First-principles data

Measurements on Ga (Cmcm) find a volume of 18.68 Å³/atom (257 K, diffraction). fcc Ga was studied in r2SCAN+rVV10, where its V/N equals 17.6 Å^3/atom.

A (331) slab of cubic YPb₃ in Pm3̄m was studied in DFT-r2SCAN, where its work function equals 3.68 eV.

olivine-type Mg₂GeS₄ was studied in r2SCAN+rVV10, where its E_form equals -1.18 eV atom⁻¹.

A (101̄1) slab of rhombohedral Sb₃SiSe₆ in R3 was studied in r2SCAN+rVV10 (remark: perhaps lowered by a distortion), where its γ_surf equals 0.17 J m-2.

The (010) surface of CaY2Ge4O12 in Cmme was studied in DFT-r2SCAN (remark: perhaps lowered by a distortion), where its γ_surf equals 1.18 J m-2.

Within Ziman's formula (on r2SCAN's electron-phonon coupling, with PBEsol's spin-orbit correction), rhombohedral Mg₃Ir₂In₂ in R3̄m is found to have a phonon-limited (1/ρ)(dρ/dT) at T = 300 K of 0.347 % per K.

orthorhombic NbO(AsO₄) in Pnma was studied in DFT-r2SCAN, where its crystallographic density D_x equals 3.72 g/cm3, its E_hull (compound itself excluded from the hull) equals 10 meV atom⁻¹ and its E_coh per atom equals 5.46 eV atom⁻¹.

Within r2SCAN's bands fitted to HSE06's (with spin-orbit coupling), Cs2Ag2TiS4 in P42/mcm is found to have a band gap E_g used in the calculation (HSE06 including spin–orbit interaction, overlap counted as negative) of 2.38 eV.

Pr2InN in Cmcm was studied in DFT-r2SCAN, where its V/N equals 23.5 Å^3/atom.

tetragonal MgHgSi₂As₄ in I4̄ was studied in DFT-r2SCAN, where its optical dielectric constant calculated with r2SCAN equals 11.53.

Within DFT-r2SCAN, rhombohedral TiTaN₂ in R3̄m is found to have a crystallographic density D_x of 10.58 g/cm3, an E_hull (compound itself excluded from the hull) of 157 meV atom⁻¹, an E_coh per atom of 7.05 eV atom⁻¹ and a density of states at the Fermi level of 0.41 per eV per atom.

rhombohedral CdAlSbTe in R3m (temperature: 600, carriers: electrons, doping: 19) was studied in strained cells' stresses (r2SCAN+rVV10), where its longitudinal elastic modulus (AMSET input) equals 79 GPa.